* NTiZr (space group #65): DFT (PBEsol) (remark: without LO-TO splitting) highest Γ-point phonon frequency 595 cm⁻¹
* NbSe4TaTe4 (space group #3): DFT (PBE) theoretical bandgap energy 0.00 eV
* V2MnFe (space group P4/mmm), (110) surface, 6.0 Å film: BLYP (remark: doubtful) average DOS within approximately ±0.2 eV of the Fermi level 0.986 states/eV per atom, spin polarization near the Fermi level -29.49 %, maximum spin magnetic moment on a single atom 1.231 μ_B
* CN2Nb2Ta (space group #5), P on the C site, at a (100) biaxial strain of +2.4% (ordered structure's axes), site fraction 1/4: DFT-LDA a-axis length 6.435 Å, b lattice parameter 5.227 Å, c lattice constant 4.193 Å, mean dopant-site bond length (CN = 6) 2.359 Å, relative change in volume per atom 1.982 %
* Ti2HgSn (space group Pmmm), Bi substituting for Sn, 12.5% Bi: DFT (PBEsol) a-axis length 3.007 Å, b lattice parameter 4.115 Å, c lattice constant 5.936 Å, mean dopant-site bond length (CN = 12) 3.002 Å, relative change in volume per atom 0.910 %
* CuNiTi (space group #107), neutral Ni vacancy defect, 27-site supercell, all Δμ = 0 relative to the elemental phases: DFT (PBE) energy of formation 1.86 eV
* CoNi2Si6 (space group #71): PW91 average DOS within approximately ±0.2 eV of the Fermi level 0.145 states/eV per atom
* (1 0 0) Al2CuNi surface (space group #44), 6.9 Å thick layer: DFT (PBE) theoretical bandgap energy 0.00 eV
* Ge3Si (space group R3m), (11-20) surface, 8.0 Å film, hydrogen-capped: HSE06@PBE ionization potential 4.85 eV
* ordered In0.75Ga0.25P (space group #215): DFT (PBE) a-axis length 5.844 Å
* CuZnS2 (space group P3m1), P substituting for S (next to 1 Cu and 3 Zn), under +2% of biaxial strain in the (0001) plane, 25% P: WC average DOS within approximately ±0.4 eV of the Fermi level 0.664 states/eV per atom
* HfSSe (space group #164), 2D sheet, 3L: DFT (PBEsol) (remark: doubtful) ionization potential 5.97 eV
* RbO (space group Immm): DFT (PBEsol) volume per atom 21.7 A^3/atom
* ScCoSn (space group Fmmm): PET-OMat-S (machine-learned potential) G_Hill 29.48 GPa, E_VRH 80.11 GPa
* Br2Pb (space group #166): hybrid DFT (HSE06) theoretical bandgap energy 3.36 eV [experiment: Br2Pb (Pnma): optical gap = 3.97 eV (8 K, polarized reflectance)]
* fcc Pd, neutral single vacancy, 27 atoms per supercell: DFT (PBE) (remark: doubtful) average DOS within approximately ±0.4 eV of the Fermi level 1.638 states/eV per atom